| Compound | Symmetry | System | Functional | Volume [Å3/atom] | experimental value |
|---|---|---|---|---|---|
| AgZnSn | P63mc, no. 186 | - | AM05 | 22.6 | - |
| HfZrTiSSe5 | P1 | - | BEEF-vdW | 26.1 | - |
| In2Al3GaAs4P2 | Cm | at 4 GPa | r2SCAN+D3(BJ) | 22.4 | - |
| Ta2V3Al | R-3m, no. 166 | - | HISS | 14.9 | - |
| TeO2 (tellurium dioxide) | C2, no. 5 | (100) biaxial strain, ε = +3% | r2SCAN+SOC | 16.4 | unstrained TeO2 (P41212): volume = 14.66 Å³/atom (diffraction) |
| SnZnSeTe | Pm | - | HSE06 hybrid DFT | 31.0 | - |
| BeCN2 | I-42d, no. 122 | at 3 GPa | GGA-PBEsol | 9.0 | - |
| Ca3InO | Pm-3m, no. 221 | - | r2SCAN meta-GGA | 23.1 | - |
| Cs3RbAuBr3 | Amm2, no. 38 | - | r2SCAN+D4 | 46.4 | - |
| CaRh2GaGe | I4mm | - | PET-OMat-S (machine-learned potential) | 18.5 | - |
| Zn4InGaO7 | P63/mmc | +1.2% biaxial strain in the (0001) plane | GGA-PBEsol | 11.9 | - |
| CdHgSe2 | Cm, no. 8 | - | HSE06 hybrid DFT | 29.3 | - |
| WCoIr | Imm2, no. 44 | - | optB88-vdW | 13.8 | - |
| MgSe (magnesium selenide) | R3m, no. 160 | under uniaxial strain of +1% in the [1-100] direction | SCAN+rVV10 | 26.0 | - |
| Cu3Au-type VIr3 | - | under uniaxial strain of +1.5% in the [001] direction | r2SCAN meta-GGA | 13.9 | unstrained VIr3 (Pm-3m): volume = 13.83 Å³/atom (diffraction) |
| Ba2CuSe3 | Immm, no. 71 | - | r2SCAN meta-GGA | 30.3 | - |